HSE12 predicts that Lu₂BiAsO₈ (space group C2) has a computed band-gap energy of 3.62 eV. vdW-DF-cx predicts that intermetallic TiMoRu₆ (space group P4/mmm) has a computed band-gap energy of 0.00 eV. optB86b-vdW predicts that Na3AgAu2C6 (space group C2/m) has a computed band-gap energy of 1.01 eV. r²SCAN-L predicts that Si₂Al₃ (space group R3̄m) (with the lattice vectors of Ga₂Al₃) has a computed band-gap energy of 0.00 eV. HSE06 hybrid DFT predicts that BaSrHf₂O₆ (barium strontium hafnium oxide) (space group R3) (P = 10 GPa) has a computed band-gap energy of 6.19 eV. HSE06 hybrid DFT predicts that Ta4NbW (space group Amm2) has a computed band-gap energy of 0.00 eV. r2SCAN meta-GGA predicts that MnCr₂Te₄ (manganese chromium telluride) (space group P1̄) (remark: doubtful: so small a gap may close between the k-points) has a computed band-gap energy of 0.08 eV. HSE06 hybrid DFT predicts that Cu₃AsSe₄ (space group I4̄2m) (+1.6% [001] uniaxial strain, lateral dimensions fixed) (remark: doubtful) has a computed band-gap energy of 0.36 eV. As measured, unstrained Cu3AsSe4 (I-42m) has a band gap of 0.88 eV (298 K). r²SCAN+rVV10+SOC predicts that AgPbSeF (space group P4/nmm) (-1% biaxial strain parallel to (001)) has a computed band-gap energy of 1.39 eV. HSE06 hybrid DFT predicts that Sc₂SbBi (space group P6₃/mmc) (P = 1.5 GPa) has a computed band-gap energy of 0.00 eV. HSE06 hybrid DFT gives InAl₄As₄Sb (space group Imm2) a computed band-gap energy of 1.62 eV. mTASK gives ordered GeS₀.₅Te₀.₅ (space group Cm) (+1% biaxial strain parallel to (001)) a computed band-gap energy of 0.75 eV. HSE06 hybrid DFT predicts that intermetallic YAg₄Al (space group F4̄3m) (with the lattice vectors of YAg₄In) has a computed band-gap energy of 0.00 eV. optB86b-vdW+U gives zircon scandium vanadate a computed band-gap energy of 2.93 eV. Experimentally, it has an optical gap of 3.49 eV (77 K, lowest band of the luminescence excitation spectrum). r2SCAN meta-GGA gives Ni2AuSn2 (space group P3m1) a computed band-gap energy of 0.00 eV. HSE06+D3(BJ) gives Nb₂S (niobium sulfide) (space group P4/nmm) (uniaxial strain ε = +2% along [110]) a computed band-gap energy of 0.00 eV. revPBE0 predicts that LaAuO₂ (lanthanum gold oxide) (space group R3̄m) has a computed band-gap energy of 4.66 eV. DD-PBE0 predicts that Ba₂MgH₆ (barium magnesium hydride) (space group P3̄m1) has a computed band-gap energy of 4.42 eV. r2SCAN meta-GGA gives Ba₅SrTe₂Se₄ (space group C2/m) a computed band-gap energy of 2.07 eV. MS-PBEl gives Mg2PAs3 (space group Cmc21) a computed band-gap energy of 0.98 eV. HSE06 hybrid DFT predicts that Ba4PI5 (space group C2/m) has a computed band-gap energy of 2.46 eV. HSE06 hybrid DFT gives GaAl₂P₃ (gallium aluminum phosphide) (space group P3m1) a computed band-gap energy of 2.26 eV. N12-SX predicts that V7Pt (space group Im-3m) has a computed band-gap energy of 0.00 eV. r²SCAN0 predicts that Mg4Te3O (space group P-43m) has a computed band-gap energy of 1.83 eV.